CdZn(11-20) (P-6m2), 10.2 Å film
functional: r2SCAN meta-GGA
E_vac − E_F: 4.00 eV

TiSnS4 (P2/m), sheet, 2 layers
functional: vdW-DF-cx
E_vac − E_F: 6.29 eV

CoNiAl2 (P21), (100) surface, 13.7 Å film
functional: PW91
E_vac − E_F: 4.57 eV

Cr3Te4(110) (C2/m), 7.5 Å film
functional: DFT (PBEsol)
E_vac − E_F: 4.68 eV
expt.: Cr3Te4 (C2/m): work function = 5.49 eV (film, 7 nm, synchrotron photoemission)

SrSi2 (P4132), (001) surface, 6.5 Å film
functional: DFT (PBE)
E_vac − E_F: 3.00 eV

CuTe, P_{Te} center in a sheet, 25% P
functional: DFT-LDA
remark: doubtful
E_vac − E_F: 4.63 eV

Si2CGe(11-20) (R3m), 5.0 Å film
functional: DFT (PBEsol)
E_vac − E_F: 4.89 eV

Ge2MnTe4 (R3m), sheet, 1 layer
functional: rev-vdW-DF2
E_vac − E_F: 4.85 eV

GaSb(100) (I-4m2), 13.6 Å film
functional: DFT-LDA
E_vac − E_F: 4.55 eV
expt.: GaSb (F-43m): work function = 4 eV (single crystal, (100) face, p-type)

Co2Pd(11-20) (P-3m1), 3.9 Å film
functional: DFT-LDA
E_vac − E_F: 4.58 eV

Hf2Au, (001) film, about 12 Å thick, with Mn for the outermost Hf
functional: DFT (PBEsol)
E_vac − E_F: 3.71 eV

NbW(100) (Cmmm), 6.4 Å film
functional: DFT (PBE)
E_vac − E_F: 3.78 eV